| crystal | symmetry | case | theory | remark | result | experiment |
|---|---|---|---|---|---|---|
| Eu2Zn2As3 | C2/m | (20-3) facet | r2SCAN+rVV10 | - | surface energy 0.8 J m⁻² | - |
| LiTaTeO6 | R3 | - | HSE06 (on a learned potential's structures, which DFT didn't relax again where its forces were small, with any size correction from that potential's own relaxations, and in HSE06's lattice) | here with no correction for the supercell's size | HSE06 migration barrier of interstitial Cu along the lowest-energy path 1.731 eV | - |
| Cu2InGaO4 | P-3m1 | - | the study of doping limits (r2SCAN, against HSE06's band edges) | - | n-type doping limit below the conduction band minimum 0.77 eV; EF − EV at the p-type doping limit -0.45 eV | - |
| VMoC | P3m1 | (01-11) facet | the study of adsorption in HSE06+D4 (starting from r2SCAN's structures) | - | adsorption energy of hydrogen from HSE06 with the D4 dispersion correction -1.34 eV; adsorption energy of nitrogen from HSE06 with the D4 dispersion correction -2.07 eV; HSE06+D4 adsorption energy difference (H minus N) 0.73 eV | - |
| BiIrS | P2_13 | - | HSE06 hybrid DFT | - | theoretical band gap 1.4 eV | - |
| Cu64B | Fm-3m | no spin | r2SCAN meta-GGA | - | calculated density 9.12 g cm⁻³; cohesive energy 3.90 eV atom⁻¹; DOS at EF 0.277 per eV per atom | - |
| Li4Co3Ti3Nb2O16 | Cm | - | r2SCAN meta-GGA | - | formation energy -2.6 eV atom⁻¹ | - |
| 1T-PtTe2 | - | - | optB86b-vdW | - | weighted surface energy of the Wulff shape 0.54 J m⁻²; percentage area of the main crystallographic form in the equilibrium habit 36 %; Wulff shape flatness 2.299; elongation of the Wulff polyhedron 1; sphericity of the Wulff shape 0.82; 5 nm particle formation energy -0.252 eV atom⁻¹ | - |
| Zr3ON | R-3 | - | r2SCAN meta-GGA | - | elongation of the Wulff polyhedron 1; Wulff shape flatness 1; weighted surface energy of the Wulff shape 1.84 J m⁻²; 5 nm particle formation energy -1.743 eV atom⁻¹; sphericity of the Wulff shape 0.95 | - |
| YFe6Ga6 | Immm | - | r2SCAN meta-GGA | - | highest magnetic moment on any atom 2.47 μ_B; magnetisation μ0M 0.83 T; unsigned degree of spin polarisation at EF 46 %; energetic preference for ferromagnetism over the lowest-lying alternative ordering 8 meV per magnetic atom | YFe6Ga6 (alloy, I4/mmm): ordered moment = 1.68 μB (for Fe, 15 K, neutron powder diffraction), saturation moment per atom = 0.6615 μB (magnetization) |
| ZnInAlO4 | Cmcm | - | r2SCAN meta-GGA | - | magnetic moment 0.0 μB/atom | - |
| Ni4FeS4 | I-42m | - | r2SCAN meta-GGA | - | bulk modulus 95 GPa | - |
| NbW4 | R-3m | (11-20) facet | r2SCAN meta-GGA | on (11−20), next to Nb and W | Ea(CO2* dissociation, r2SCAN) 0.13 eV; r2SCAN dissociative adsorption energy of CO2 (adjacent fragments) -3.26 eV | - |
| In7VSe20 | P1 | spin polarization neglected | r2SCAN+rVV10 | - | formation energy -0.4 eV atom⁻¹ | - |
| MgCd3S4 | P-43m | - | an optimally tuned hybrid with spin-orbit coupling | - | theoretical band gap 3.4 eV | - |
| ScNbRu2 | Fm-3m | - | r2SCAN meta-GGA | - | cell volume per atom 16 Å³ per atom | - |